Simulation summary

| formula | symmetry | measured | method | result |
|---|---|---|---|---|
| AgNa4Cl5 | Immm, No. 71 | - | DD-RSH-CAM with spin-orbit coupling | theoretical band gap 6.7 eV |
| Ba3Lu4O9 | R32 | Ba3Lu4O9 (R3): volume = 16.24 Å³/atom (diffraction) | r2SCAN+rVV10 | volume 16 Å³/atom |
| Ti4GeN2 | Cmcm, No. 63 | - | r2SCAN | surface energy of the lowest termination of the easiest face at the N-rich limit 1.57 J/m²; work function of the lowest termination of the easiest face at the N-rich limit 3.79 eV |
| BiAgPd2(110) surface | Fm-3m, No. 225 | - | RPBE | adsorption energy of H by RPBE -0.113 eV; adsorption energy of CO by RPBE -0.91 eV; adsorption energy of H less that of CO by RPBE 0.80 eV |